Computed values

According to DFT (PBEsol), Co2ScB2 (I4/mmm) (compare: mixture) has a V_PBEsol of 9.91 Å^3/atom and an E_f (PBEsol) of -0.683 eV/atom.

At the DFT (PBEsol) level, Al3Nb5B (P6_3/mcm) (compare: mixture) shows a V_PBEsol of 15.58 Å^3/atom and an E_f (PBEsol) of -0.408 eV/atom.

At the DFT (PBEsol) level, CdLa3NaO6 (R-3c) (compare: mixture) shows a V_PBEsol of 14.61 Å^3/atom and an E_f (PBEsol) of -2.710 eV/atom.

At the DFT (PBEsol) level, CuNdO2 (R-3m) (compare: mixture) (remark: 4f levels left out) shows a V_PBEsol of 16.93 Å^3/atom and an E_f (PBEsol) of -2.236 eV/atom. When CuNdO2 (R-3m) is measured, the volume is 16.99 Å³/atom (diffraction).

According to DFT (PBEsol), YLaO3 (R3c) (compare: mixture) has a V_PBEsol of 15.40 Å^3/atom and an E_f (PBEsol) of -3.525 eV/atom.

At the DFT (PBEsol) level, BeMg3Se4 (I-42m) (compare: mixture) shows a V_PBEsol of 23.53 Å^3/atom and an E_f (PBEsol) of -1.081 eV/atom.

According to DFT (PBEsol), Co2IO6 (P312) (compare: mixture) has a V_PBEsol of 10.16 Å^3/atom, an E_f (PBEsol) of -0.639 eV/atom and a maximum atomic moment m_max at the PBEsol level of 2.36 Bohr magnetons.

According to DFT (PBEsol), B20 RhSi (compare: structure) has a V_PBEsol of 12.75 Å^3/atom and an E_f (PBEsol) of -0.885 eV/atom. As measured, it has a formation enthalpy of -0.63312 eV/atom. As measured, RhSi (P21/c) has a volume of 13.04 Å³/atom (diffraction).

According to DFT (PBEsol), beta-Cu2P2O7 (C2/m) (compare: mixture) has a V_PBEsol of 11.14 Å^3/atom, an E_f (PBEsol) of -1.632 eV/atom and a maximum atomic moment m_max at the PBEsol level of 0.59 Bohr magnetons. In experiments on it, the volume is 10.91 Å³/atom (diffraction).

At the DFT (PBEsol) level, NbZrGe (I4/mmm) (compare: elements) shows a V_PBEsol of 18.13 Å^3/atom and an E_f (PBEsol) of -0.763 eV/atom.

According to DFT (PBEsol), La(CN2)I (P21/m) (compare: mixture) has a V_PBEsol of 19.28 Å^3/atom and an E_f (PBEsol) of -0.994 eV/atom.

According to DFT (PBEsol), delafossite FeCuO2 (compare: mixture) has a V_PBEsol of 10.93 Å^3/atom, an E_f (PBEsol) of -0.893 eV/atom and a maximum atomic moment m_max at the PBEsol level of 3.35 Bohr magnetons. Experimentally, FeCuO2 (R-3m) has a volume of 11.41 Å³/atom (diffraction) and a formation enthalpy of -122.5 kcal/mol, or -1.328 eV/atom (298 K).